CoNi3Si8 (C2/m), +1% uniaxial strain along [010] by r²SCAN → N(E) within ~0.4 eV of E_F 0.185 states/eV per atom
rhombohedral ordered Mg2Si0.5Ge0.5 (R-3m), +1.6% biaxial strain in (0001), no Poisson relaxation by PET-MAD-S 1.6 (machine-learned potential) → lowest zone-center optical phonon frequency (negative if imaginary) 110.5 1/cm
monoclinic ordered ZrSe1.5Te0.5 (Cm), biaxial ε_∥ = +1%, (100) plane by r²SCAN → calculated band gap E_g 0.22 eV
CsSbNb2O7 (P4/mmm) by PBEsol → volume per atom 15.2 Å³ per atom
trigonal mercury silver fluoride Hg2AgF3 (P-3m1) by SevenNet-0 (machine-learned potential) → lowest zone-center optical phonon frequency (negative if imaginary) -128.1 1/cm
rhombohedral WSSe (R3m), biaxial ε_∥ = -0.75%, (0001) plane by PBE+D3(BJ) → volume per atom 18.3 Å³ per atom
Mo3ReS8 (Imm2), +2% biaxial strain in the (001) plane by GFN1-xTB (tight binding) (remark: doubtful: it relaxed to a cell whose proportions differ from the given one's by over 8%) → N(E) within ~0.4 eV of E_F 0.223 states/eV per atom, ΔE vs. the undeformed cell 4.294 meV per atom, mean in-plane stress σ_∥ (positive = tensile) 1.837 GPa
monoclinic Nb-W-Mo compound NbW2Mo (P2/m), biaxial ε_∥ = +1%, (001) plane by r²SCAN → N(E) within ~0.2 eV of E_F 0.392 states/eV per atom, average electron speed at the Fermi level 7.796 10⁵ m/s, ΔE vs. the undeformed cell 4.036 meV per atom, mean in-plane stress σ_∥ (positive = tensile) 4.143 GPa
tetragonal manganese nickel gallium nitride Mn2NiGaN (P4/mmm) by SevenNet-l3i5 (machine-learned potential) → volume per atom 11.1 Å³ per atom
tetragonal ordered Ba0.5Sr0.5TiO3 (P4/mmm), under 3 GPa pressure by PBE → volume per atom 12.5 Å³ per atom
MgZnSe2 (P3m1), +0.8% biaxial strain in the (0001) plane by PET-OMAD-S (machine-learned potential) → ΔE vs. the undeformed cell 0.905 meV per atom, mean in-plane stress σ_∥ (positive = tensile) 0.739 GPa
monoclinic tin zinc sulfide SnZnS2 (Pm), under uniaxial strain of -1% in the [100] direction by r²SCAN+rVV10 → volume per atom 25.3 Å³ per atom
orthorhombic nickel silicide NiSi (Pmmn), under uniaxial strain of -1.5% in the [100] direction by r²SCAN → first-shell Si bond distance (max.) 2.368 Å, mean strain normal to the load axis 0.527 %
trigonal ordered In0.125Ga0.875N (P3m1) by LDA → lattice constant a 3.194 Å, c lattice constant 20.94 Å, crystal density 6.417 g/cm^3, average nearest-neighbour interatomic distance 1.939 Å
rhombohedral copper tin molybdenum telluride Cu2SnMoTe6 (R3) by revPBE → N(E) within ~0.2 eV of E_F 0.564 states/eV per atom
cubic Rb-Tl-Bi compound RbTl2Bi (Fm-3m), fixed KTl2Bi cell by PBEsol → lowest zone-center optical phonon frequency (negative if imaginary) 61.92 1/cm
defect chalcopyrite ZnGa2S4 (I-4) by MACE-MPA-0+D3(BJ) (machine-learned potential) → volume per atom 20.9 Å³ per atom
rhombohedral Be3Cd2S4Te (R3m) by PBE → heat of formation -0.56 eV per atom
TiMo3Ge8 (Pm), -3% uniaxial strain along [100] by MS2 → N(E) within ~0.4 eV of E_F 0.368 states/eV per atom
monoclinic SiO2 (C2/c), under uniaxial strain of -3% in the [010] direction by GLLB-SC (remark: doubtful) → hole conductivity effective mass (directional harmonic mean) 3.720 mₑ
rhombohedral HfGeO4 (R-3m) by PBEsol (remark: doubtful) → hole conductivity effective mass (directional harmonic mean) 2.312 mₑ
orthorhombic cadmium chloride CdCl2 (Ibam) by PBEsol → conduction-band effective mass 0.41 mₑ
tetragonal manganese silicide MnSi2 (I4/mmm) by r²SCAN → net magnetic moment μ 0.32 Bohr magnetons per atom
tetragonal sodium neodymium oxide NaNdO2 (I41/amd), fixed NaGdO2 cell by HSEsol → net magnetic moment μ 0.75 Bohr magnetons per atom
CuO (P63mc) by PBE → crystal density 5.700 g/cm^3, average nearest-neighbour interatomic distance 1.954 Å, lattice constant a 3.184 Å, c lattice constant 15.84 Å, mean bond length between the Cu site and its 4 nearest neighbours 1.960 Å [expt.: CuO (monoclinic, C2/c): density 6.4 g/cm³ (298 K)]
GeSb2S4, 2D sheet, both in-plane lattice constants changed by +0.5% by rev-vdW-DF2 → average nearest-neighbour interatomic distance 2.660 Å, thickness t measured between outermost atomic centres 10.00 Å, min. Ge–1NN distance 2.515 Å, first-shell Ge bond distance (max.) 2.515 Å
rhombohedral Ca2PI (R-3m), under uniaxial strain of +2.4% in the [11-20] direction by PBE+D3(BJ) → hole conductivity effective mass (directional harmonic mean) 0.657 mₑ, ΔE vs. the undeformed cell 3.340 meV per atom, uniaxial stress (tension positive) 1.554 GPa
cubic ordered Mg0.5Zn0.5Ga2O4 (F-43m), fixed MgZnAl4O8 cell by r²SCAN → calculated minimum direct band gap 4.317 eV [expt.: unstrained Mg0.5Zn0.5Ga2O4 (alloy, spinel, Fd-3m): optical gap 4.75 eV (single crystal, 298 K, direct, from α² extrapolation, optical absorption)]
trigonal ordered In0.5Ga0.5N (P3m1) by rSCAN → calculated minimum direct band gap 0.676 eV [expt.: In0.5Ga0.5N (alloy, wurtzite, P63mc): band gap 1.75 eV (film, 295 K, optical absorption)]
tausonite (TiSrO3), +2.25% strain along the [111] axis, no transverse cell relaxation by MACE-MPA-0 (machine-learned potential) → ΔE vs. the undeformed cell 5.974 meV per atom, uniaxial stress (tension positive) 6.785 GPa
Al3PAs2 (I-4m2) by LDA → bulk modulus B_0 80 GPa
hexagonal zirconium iron antimonide Zr3Fe4Sb2 (P-62m), +4.5% strain along the [11-20] axis, no transverse cell relaxation by MACE-MPA-0 (machine-learned potential) → ΔE vs. the undeformed cell 16.99 meV per atom, uniaxial stress (tension positive) 6.410 GPa